Simulation summary

* Ba2Ca2As2O (space group #139): HSE06 calculated band gap 1.1 eV
* MgCd2SeTe2 (space group #156): LDA C13 31.38 GPa, C33 71.51 GPa, C44 12.80 GPa, polycrystalline Poisson's ratio ν (Hill average) 0.353, longitudinal acoustic velocity (polycrystalline average) 3.534 km/s, isotropic aggregate V_S 1.682 km/s
* Ba3Lu4O9 (space group R3), +1.5% uniaxial strain along [1-100], other dimensions held: GGA-PBEsol lowest zone-centre optic mode frequency (negative when imaginary) 32.65 cm^-1, mean high-frequency relative permittivity 4.383, directionally averaged long-wavelength refractive index 2.094
* Zn4SSeTe2 (space group #156): PBEsol+D3(BJ) C13 49.65 GPa, C33 125.9 GPa, C44 19.87 GPa, polycrystalline Poisson's ratio ν (Hill average) 0.348, longitudinal acoustic velocity (polycrystalline average) 4.280 km/s, isotropic aggregate V_S 2.065 km/s
* TlHI2 (space group #140): r²SCAN formation energy from the elements -0.5 eV atom⁻¹
* Rb2NaGaI4 (space group P2/m): r²SCAN (remark: without LO-TO splitting) top zone-centre optical mode 122 cm^-1
* NbRuRhCu (space group #47), on the lattice of NbRuNiCu: LDA (VWN) electronic density of states near the Fermi level (within about 0.2 eV) 0.892 states/eV per atom, mean carrier speed at the Fermi energy 2.839 10⁵ m/s
* InTaO4 (space group #65): HSE06 calculated band gap 4.1 eV
* Ti2PdAu (space group Fm-3m): LDA electronic density of states near the Fermi level (within about 0.2 eV) 1.648 states/eV per atom, mean carrier speed at the Fermi energy 2.688 10⁵ m/s
* FePt4 (space group #87): r²SCAN (remark: without LO-TO splitting) top zone-centre optical mode 178 cm^-1
* TiNiP (space group #187): LDA calculated band gap 0.0 eV
* SnTe (space group Cmcm): optB88-vdW volume 40 Å³ per atom; vs observed: SnTe (Fm-3m): volume 31.45 Å³/atom (diffraction)
* LiZn2GaS4 (space group #121): optB88-vdW volume 21 Å³ per atom
* Hg2Mg2STe2Se (space group #38): vdW-DF-cx formation energy from the elements -0.6 eV atom⁻¹
* Sc3Ir2Zn (space group P4/mmm): PET-OMAD-S (machine-learned potential) (remark: without LO-TO splitting) top zone-centre optical mode 297 cm^-1
* Mg2Cd3S5 (space group Imm2), +2% biaxial strain in the (100) plane: GGA-PBEsol (remark: without LO-TO splitting) top zone-centre optical mode 338 cm^-1